Compound; Symmetry; Case; Theory; Result; experiment
Cu3Au-type Mn₃Ge; -; -; DFT-r2SCAN; "modulus of rigidity 67 GPa; Young's modulus 160 GPa"; -
Rh; Fm-3m; -; DFT-r2SCAN; "modulus of rigidity 163 GPa; Young's modulus 411 GPa"; shear modulus = 154.2 GPa (single crystal, Voigt average of elastic constants measured at room temperature), Young's modulus = 386 GPa (fcc)
AgInS2; Pna21; gap: HSE06, wavelength: 589, thickness: 500; an independent-particle absorption spectrum (r2SCAN, shifted to HSE06's gap); "theoretical absorption onset offset E_onset − Eg 0.07 eV; refractive index at 589 nm 2.65; Δn at 589 nm 0.076"; AgInS2 (chalcopyrite, I-42d): refractive index = 2.5
U₂IrC₂; I4/mmm; -; DFT-r2SCAN; "D_calc 15.04 g/cm3; energy above the lowest-energy combination of other phases -32 meV atom⁻¹; E_coh 7.12 eV per atom; density of states at the Fermi level 0.67 per eV per atom"; -
Ba₂NiUO₆; Fm-3m; -; DFT-r2SCAN; ΔHf -2.9 eV per atom; -
Ga₃₅VN₃₆(10-10); P3m1; -; DFT-r2SCAN; γ_surf 1.8 J/m^2; -
ScNi₃As₂; C2/m; fluorine interstitial; DFT-r2SCAN; "binding energy Eb of one inserted F atom 1.94 eV; lattice volume expansion due to a single fluorine interstitial 12.4 Å^3; net cell magnetic moment change ΔM for one added F atom 0.00 μB"; -
Bi₃Cu₄InW₈O₃₂; P-1; -; DFT-r2SCAN; magnetic moment per atom 0.0 μ_B/atom; -
CuGe₁₂Si₁₇P₂; P1; no spin; DFT-r2SCAN; atomic volume 21 A^3/atom; -
GdNi₄Al; Cmmm; -; DFT-r2SCAN; atomic volume 14 A^3/atom; -
VFe6Ge; R-3m; -; DFT-r2SCAN; "Wulff-averaged surface energy 2.20 J/m^2; equilibrium crystal shape (ECS) flatness 1.06; elongation of the equilibrium morphology 1; Wulff crystal sphericity 0.96; formation energy ΔEf for a 5 nm crystallite 0.121 eV per atom"; -
Cd2ZnSe2S; Cmc21; -; HSE06+D3; ΔHf -0.8 eV per atom; -
CsCrO₃Cl; P2₁/c; -; DFT-HSE06; theoretical electronic band gap 4.4 eV; -
La₂₇RhPt₁₇; P1; Rh at infinite dilution; DFT-r2SCAN; "solution energy E_sol of the solute -1.46 eV; dopant solution energy at the solubility limit 0.01 eV; impurity relaxation volume Ω_rel -3.0 Å^3; vacancy–solute binding energy Eb 0.03 eV"; -
CrIr3; Pm-3m; (110) surface; DFT-r2SCAN; WF 4.8 eV; -
Ir2AlGe2; P-3m1; (0001) surface; DFT-r2SCAN; γ_surf 1.0 J/m^2; -
Lu2Zr2O7; C2/m; -; DFT-r2SCAN; atomic volume 16 A^3/atom; -
Y3Ni19B10; C2/m; -; DFT-r2SCAN; "D_calc 7.63 g/cm3; energy above the lowest-energy combination of other phases 13 meV atom⁻¹; E_coh 5.51 eV per atom; density of states at the Fermi level 0.51 per eV per atom"; -
DyHf4O2N4; Cmcm; -; DFT-r2SCAN; ΔHf -2.2 eV per atom; -
Cu₄Al(211); P2₁3; -; DFT-r2SCAN; γ_surf 1.8 J/m^2; -
TmBiTe₃; P2₁/m; -; r2SCAN+D4; "modulus of rigidity 16 GPa; Young's modulus 39 GPa"; -
ThHf3N5; Cmcm; (001) surface; DFT-r2SCAN; γ_surf 1.9 J/m^2; -
Be₂PbSnP₄; I-4; -; r2SCANh; magnetic moment per atom 0.0 μ_B/atom; -
Pd₅B(110); P2₁/c; -; DFT-r2SCAN; WF 4.7 eV; -